Simulation summary

In6SbAs5 (P3m1, No. 156), -1% uniaxial strain along [0001] | DFT-r2SCAN | calculated band gap 0.00 eV
Zr4VCr2N7 (C2/m, No. 12) | DFT-PBEsol | density 6.888 g/cm³ | mean distance to the nearest neighbour 2.134 Å | lattice constant a 9.803 Å | lattice constant b 4.435 Å | lattice constant c 6.918 Å | β of the conventional cell 97.83 °
CdZn4S5 (R3m), +1.2% biaxial strain in the (0001) plane | DFT-PBEsol | calculated smallest direct gap 1.556 eV; vs experimental value: CdZn4S5 (alloy, F-43m): band gap 3.25 eV (film, 190 nm, optical absorption)
GaAlN2 (P3m1), -1.5% biaxial strain in the (0001) plane | DFT-r2SCAN | hole mass (harmonic mean over directions) 0.686 m_e
CaGe2 (I4/mmm, No. 139) | DFT-PBE | density of states within about 0.2 eV of the Fermi level 0.413 states/eV per atom | mean Fermi velocity 9.035 10⁵ m/s
ordered Co2Ge0.5Si0.5 (P-6m2, No. 187) | DFT-r2SCAN | density of states within about 0.2 eV of the Fermi level 0.809 states/eV per atom
MnSnCl6 (R3, No. 146) | DFT (LDA) | formation energy -1.21 eV/atom
B11 TiAg (P4/nmm, No. 129) | DFT-r2SCAN | density 7.659 g/cm³ | mean distance to the nearest neighbour 2.780 Å | lattice constant a 3.240 Å | lattice constant c 6.434 Å | mean distance from the Ti site to its 14 nearest neighbours 2.983 Å; vs experimental value: a = 2.903 Å
Ta2NbN3 (P-62m, No. 189), at 2 GPa | DFT-PBEsol | volume 11.1 Å³/atom
ordered FeSe0.75Te0.25 (Pmm2, No. 25), +2% biaxial strain in the (001) plane, other dimensions held | SevenNet-l3i5 (machine-learned potential) | energy relative to the unstrained cell 6.979 meV/atom | mean in-plane stress, positive in tension 3.396 GPa
Cd2ZnS2Se (P3m1) | DFT-PBE | mean electron effective mass 0.11 m_e
Mo2SbS2 (P21/m), -3% uniaxial strain along [001] | DFT-PBE | density of states within about 0.2 eV of the Fermi level 0.338 states/eV per atom | energy relative to the unstrained cell 4.623 meV/atom | uniaxial stress, positive in tension -2.507 GPa
La2MnAlO6 (P4/mmm) | PET-OMat-S (machine-learned potential) | bulk modulus 164 GPa
HfSi5N8 (R-3m, No. 166) | MACE-MPA-0+D3(BJ) (machine-learned potential) | bulk modulus 284 GPa
AlGa3N4 (P-43m) | DFT-PBEsol | lowest optical phonon at the zone centre (negative if imaginary) 189.0 cm⁻¹ | mean electronic relative permittivity 5.527 | long-wavelength refractive index (mean over directions) 2.351 | birefringence (extraordinary less ordinary index) 0.000
Na2O (P63/mmc, No. 194), at 0.5 GPa | DFT-PBE | elastic constant C11 66.93 GPa | elastic constant C12 91.31 GPa | elastic constant C13 21.77 GPa | elastic constant C33 36.83 GPa | elastic constant C44 31.55 GPa